r²SCAN predicts that MoWSrBaO8 (space group I-4) has a calculated energy band gap of 4.51 eV.
r²SCAN gives MnLaSi3 (space group I4mm) a density of states within about 0.2 eV of the Fermi energy of 0.548 states/eV per atom.
HSE06 gives InGaS2 (space group P21/m) (+1.6% biaxial strain in the (010) plane) a calculated energy band gap of 1.59 eV.
HSE06 gives PbK2Se2O8 (space group R-3m) a calculated density of 4.652 g/cm³, an average nearest-neighbor distance of 1.869 Å, an a-axis lattice constant of 5.762 Å, a c-axis lattice parameter of 21.28 Å and an average distance between Se and its 4 nearest neighbours of 1.640 Å. Experimentally, it has a = 5.706, c = 21.134 Å (298 K, powder X-ray diffraction).
SOGGA11 predicts that KTe (space group Pbam) (remark: doubtful) has an average high-frequency dielectric constant of 7.381 and a n_∞ (orientational average) of 2.717.
PET-OMat-S (machine-learned potential) gives GaAlBaSe4 (space group Ama2) a polycrystalline transverse sound velocity of 1.806 km/s and a Debye temperature (elastic) of 192.0 K.
PBEsol predicts that TiNbSi4 (space group Amm2) (remark: without LO-TO splitting) has a highest phonon wavenumber at q = 0 (without LO–TO splitting) of 455 cm^-1.
r²SCAN predicts that AlGaScN3 (space group Imm2) (+1.5% uniaxial strain along [010]) (remark: without LO-TO splitting) has a highest phonon wavenumber at q = 0 (without LO–TO splitting) of 660 cm^-1.
MS-B86bl gives CuAuLaCa (space group Amm2) (on the lattice of CaLaPdCu) a calculated energy band gap of 0.00 eV.
r²SCAN gives Ba2TaNO3 (space group Cmcm) (remark: doubtful) a hole effective mass (harmonic mean over directions) of 0.508 m_e.
r²SCAN+rVV10 gives CdPb3SSe3 (space group Imm2) (+1% biaxial strain in the (001) plane) a strain energy per atom of 2.304 meV per atom and an average in-plane stress (tensile positive) of 1.344 GPa.
vdW-DF2 gives Mo2VS5Se (space group P3m1) (on the lattice of WMo2S5Se) a density of states within about 0.2 eV of the Fermi energy of 0.211 states/eV per atom, a spin polarisation in the vicinity of the Fermi level of -68.46 % and a largest on-site spin moment of 0.910 μB.
HSE06 predicts that ZnAl2Se4 (space group I-42m) (+2% biaxial strain in the (110) plane) has a relative change in the (110) interplanar spacing of -0.641 %.
PET-MAD-S 1.6+D3(BJ) (machine-learned potential) predicts that GaIn2Sc4N7 (space group R3m) has a min. optical phonon freq. at Γ (imag. as negative) of 68.80 cm^-1, an average κ_L at 300 K of 6.656 W/mK, a 300 K lattice thermal conductivity (LTC) transverse to the c axis of 7.351 W/mK, a c-axis phonon thermal conductivity κ_ph at T = 300 K of 5.264 W/mK and an average κ_L at 300 K (isotopically pure) of 6.665 W/mK.
PBEsol gives LaAs2O4Br (space group P4/mmm) an electron effective mass m* of 0.17 m_e.
WC predicts that Cu3Ag (space group P-6m2) has a density of states within about 0.2 eV of the Fermi energy of 0.315 states/eV per atom, an average electron speed at the Fermi level of 10.41 10⁵ m/s, a Voigt–Reuss–Hill shear modulus of 45.13 GPa, an aggregate Young's modulus Y (VRH) of 122.8 GPa, a c11 of 218.5 GPa and a c12 of 138.6 GPa.
rMGGAC gives GaBNAs (space group P-6m2) (+1% biaxial strain in the (0001) plane) a calculated energy band gap of 0.53 eV.
r²SCAN predicts that GdLuCo2Si2 (space group Imma) has an average volume per atom of 16.9 Å³/atom.
vdW-DF predicts that KCsH2 (space group R3m) has a hole effective mass (harmonic mean over directions) of 1.029 m_e.
r²SCAN predicts that TiGeO4 (space group Cmmm) (-0.75% uniaxial strain along [001]) has an a-axis lattice constant of 6.407 Å, a b of 6.437 Å, a c-axis lattice parameter of 2.880 Å, a calculated density of 5.158 g/cm³, an average nearest-neighbor distance of 1.907 Å and a shortest center-to-vertex distance in the O coordination polyhedron of 1.890 Å.
LDA gives CuO (space group P4_2/mmc) (-1.2% uniaxial strain along [001]) an average volume per atom of 10.3 Å³/atom. When unstrained CuO (C2/c) is measured, the volume is 10.13 Å³/atom (diffraction).
r²SCAN predicts that Mg4SnGeO8 (space group P3m1) has an enthalpy of formation of -2.39 eV per atom.
HSE06 predicts that GaAu6Sr4Si (space group Fmm2) has an enthalpy of formation of -0.66 eV per atom.
PBEsol predicts that Mg2BaO3 (space group Immm) (-0.8% biaxial strain in the (100) plane) (remark: without LO-TO splitting) has a highest phonon wavenumber at q = 0 (without LO–TO splitting) of 539 cm^-1.